tetragonal RuAl2 in I4/mmm / GAM (remark: without LO-TO splitting) / highest phonon wavenumber at q = 0 (without LO–TO splitting): 459 cm-1
NbRh5 in Cmmm, -1.2% biaxial strain in the (001) plane / PET-OMAD-S (machine-learned potential) (remark: without LO-TO splitting) / highest phonon wavenumber at q = 0 (without LO–TO splitting): 252 cm-1
trigonal Hf2PtS5Se in P3m1, [1-100] axis strained uniaxially by -1% / HSE06+D3(BJ) (remark: without LO-TO splitting) / highest phonon wavenumber at q = 0 (without LO–TO splitting): 358 cm-1
Nb8Al in Fmmm / GFN1-xTB (tight binding) (remark: without LO-TO splitting) / highest phonon wavenumber at q = 0 (without LO–TO splitting): 225 cm-1
rhombohedral Hg5SSe2Te2 in R3m / DFT (r2SCAN) (remark: without LO-TO splitting) / highest phonon wavenumber at q = 0 (without LO–TO splitting): 243 cm-1
rhombohedral InGaP2 in R3m / DFT-PBEsol (remark: without LO-TO splitting) / highest phonon wavenumber at q = 0 (without LO–TO splitting): 365 cm-1; vs lab value: InGaP2 (alloy, F-43m): highest zone-centre phonon = 372 cm⁻¹ (infrared transmission)
tetragonal MgIr4Zn2Ga in P4/mmm / MACE-MPA-0 (machine-learned potential) (remark: without LO-TO splitting) / highest phonon wavenumber at q = 0 (without LO–TO splitting): 328 cm-1
tetragonal SnGe2SiS8 in P-4, at the lattice parameters of SnGe2SiSe8 / DFT (r2SCAN) (remark: without LO-TO splitting) / highest phonon wavenumber at q = 0 (without LO–TO splitting): 498 cm-1
orthorhombic Al4PAs3 in Pmm2 / GFN1-xTB (tight binding) (remark: without LO-TO splitting) / highest phonon wavenumber at q = 0 (without LO–TO splitting): 404 cm-1
POFCl2 in P21/c, at 6 GPa / rVV10 (remark: without LO-TO splitting) / highest phonon wavenumber at q = 0 (without LO–TO splitting): 1267 cm-1
monoclinic CaMg3Se4 in Cm, [010] axis strained uniaxially by -3.6% / DFT (r2SCAN) (remark: without LO-TO splitting) / highest phonon wavenumber at q = 0 (without LO–TO splitting): 310 cm-1
trigonal MgAgCl3 in P-31m / DFT-PBEsol (remark: without LO-TO splitting) / highest phonon wavenumber at q = 0 (without LO–TO splitting): 301 cm-1